Calculated properties

PBE+D3(BJ) gives BiSbSeTe2 [Imm2] (+1.5% uniaxial strain along [100]) an average DOS within approximately ±0.2 eV of the Fermi level of 0.612 states/eV per atom.

PBE0@PBE predicts that Si3Ge5 [P-43m] ((001) in-plane biaxial strain of +0.5%) has a theoretical VBM–CBM gap of 1.4 eV.

LDA predicts that CdSc2SnO6 [P-6m2] (same cell size and shape as CdIn2SnO6) has an average DOS within approximately ±0.2 eV of the Fermi level of 0.082 states/eV per atom.

PBE gives Hf2ZrNbO8 [Pmm2] ((001) in-plane biaxial strain of -0.75%) a cell length a of 3.565 Å, a unit-cell parameter b of 3.565 Å, a unit cell dimension c of 10.44 Å, a calculated density of 8.375 g/cm^3, an average nearest-neighbor distance ⟨d_NN⟩ of 2.053 Å and a shortest Nb–neighbor distance in the first coordination shell of 2.035 Å.

PET-OMAD-S+D3(BJ) (machine-learned potential) gives CuAu-ordered Ga2SbAs [P-4m2] ((100) plane strained biaxially by +2.25%, remaining dimensions unchanged) a strain-induced change in total energy of 10.78 meV per atom and an average in-plane stress (tensile positive) of 2.929 GPa.

rigid-ion Morse (force field) predicts that SnSiO4 [P21] (at 1.5 GPa) (remark: doubtful: it relaxed to a cell whose proportions differ from the given one's by over 8%) has a volume of 14 Å³/atom.

MACE-MPA-0 (machine-learned potential) gives Hg5SeTe4 [R3m] a volume of 36 Å³/atom.

PBE gives Ba2ZnS3 [Pnma] ((001) in-plane biaxial strain of -1.5%) a d_max from Zn to its first coordination shell of 2.464 Å and a relative change in the (001) interplanar spacing of 1.147 %.

MACE-MPA-0 (machine-learned potential) gives cubic SrTiO3 [Pm-3m] (initialized in Pm-3m symmetry) a volume of 12 Å³/atom. Experiment gives it a volume of 11.85 Å³/atom (diffraction).

PET-OMat-S (machine-learned potential) predicts that Li4GeO4 [P-1] ((001) in-plane biaxial strain of +1%) has a strain-induced change in total energy of 0.937 meV per atom and an average in-plane stress (tensile positive) of 1.416 GPa.

HSE06@PBE predicts that ReSSe [P-1] (-1% biaxial strain in the (001) plane) has a theoretical VBM–CBM gap of 1.8 eV. When unstrained ReSSe (alloy, P-1) is measured, the optical gap is 1.39 eV (exciton peak in optical absorption).

r²SCAN predicts that HfZr3O8 [P-42m] has a volume of 11 Å³/atom.

r²SCAN predicts that HfWTi2O8 [Imm2] (ε_[010] = -0.8%, uniaxial) has a total magnetic moment per atom of 0.2 μB/atom.

SCAN gives In2NP [P3m1] an average DOS within approximately ±0.2 eV of the Fermi level of 0.103 states/eV per atom.

PBE gives Na3LiFe4S8 [P1] a volume of 22 Å³/atom.

PBE+D3(BJ) gives Sn2S3Se [Pmc21] (+1.2% uniaxial strain along [010]) (remark: doubtful) a hole eff. mass (directional harmonic avg.) of 0.800 m0.